When Co<sub>3</sub>NbGe<sub>2</sub> in P4/mmm is calculated with DFT (r2SCAN), the density of states within about 0.2 eV of the Fermi level is 0.577 states/eV per atom, the spin polarisation near the Fermi level is 15.80 % and the largest spin moment on one atom is 0.798 μB. When PbGe<sub>3</sub>Te<sub>4</sub> in Pm is calculated with hybrid DFT (HSE06), the density is 6.439 g/cm³, the mean distance to the nearest neighbour is 2.844 Å, the lattice constant a is 4.514 Å, the lattice constant b is 4.262 Å, the lattice constant c is 12.56 Å and the β of the conventional cell is 92.98 °. We ran r2SCAN+D3(BJ) on CH<sub>7</sub>F<sub>5</sub>N<sub>6</sub>O<sub>2</sub>S in P-1 (at a pressure of 2 GPa) (remark: doubtful) and found that its hole mass (harmonic mean over directions) is 8.046 m_e. When In<sub>2</sub>Mn<sub>2</sub>LaB in P4/mmm is calculated with PET-OMat-S (machine-learned potential) (remark: without LO-TO splitting), the highest zone-center phonon is 511 cm⁻¹. When Na2AuCuSe2 in C2/m is calculated with DFT-PBEsol, the volume is 25.0 Å³ per atom. When PbCu3Te2Se2 in Fmm2 is calculated with hybrid DFT (HSE06), the density of states within about 0.2 eV of the Fermi level is 0.306 states/eV per atom. When GaCuMg<sub>2</sub>Se<sub>4</sub> in I-4 (at a pressure of 2 GPa) is calculated with MS-B86bl, the theoretical smallest direct gap is 1.396 eV. When Mn<sub>2</sub>TaB<sub>4</sub> in Immm is calculated with WC, the magnetic moment is 0.53 μB per atom. We ran hybrid DFT (HSE06) on Mn2SeTe in P3m1 (remark: not the ground state) and found that its theoretical band gap is 1.26 eV. In experiments on Mn2SeTe (alloy, P63mc), the band gap is 2.7 eV (film, UV-visible optical transmission). We ran DFT (r2SCAN) on Cr<sub>3</sub>Ge in Pm-3n (-3% (111) biaxial strain) and found that its volume is 11.3 Å³ per atom. When W<sub>3</sub>V in Immm (-0.8% (010) biaxial strain) is calculated with DFT (r2SCAN), the lattice constant a is 3.105 Å, the lattice constant b is 4.458 Å, the lattice constant c is 8.749 Å, the density is 16.52 g/cm³, the mean distance to the nearest neighbour is 2.677 Å and the shortest distance from V to its first shell of neighbours is 2.672 Å. We ran MACE-MPA-0 (machine-learned potential) on orthorhombic CaRhSe3 in Cmcm, No. 63 (biaxially strained by +1% in the (001) plane) and found that its volume is 21.8 Å³ per atom. When In<sub>2</sub>CaO<sub>4</sub> in Fd-3m is calculated with MACE-MPA-0 (machine-learned potential), the longitudinal speed of sound in a polycrystal is 5.460 km/s, the transverse speed of sound in a polycrystal is 2.590 km/s and the elastic Debye temperature is 352.6 K. We ran v2-sregTM on RuNiAl2 in P4/mmm (+3% biaxial strain in the (100) plane, other dimensions held) and found that its density of states within about 0.2 eV of the Fermi level is 0.247 states/eV per atom and its mean Fermi velocity is 5.873 10⁵ m/s. We ran DFT (r2SCAN) on Sn<sub>4</sub>GaMg<sub>3</sub> in Pmmm (-1% (001) biaxial strain) and found that its lattice constant a is 4.268 Å, its lattice constant b is 4.457 Å, its lattice constant c is 9.689 Å, its density is 5.563 g/cm³, its mean distance to the nearest neighbour is 3.086 Å and its shortest distance from Ga to its first shell of neighbours is 3.086 Å. We ran r2SCAN+D4 on AgBC<sub>4</sub>P<sub>4</sub> in P-43m and found that its volume is 26.9 Å³ per atom.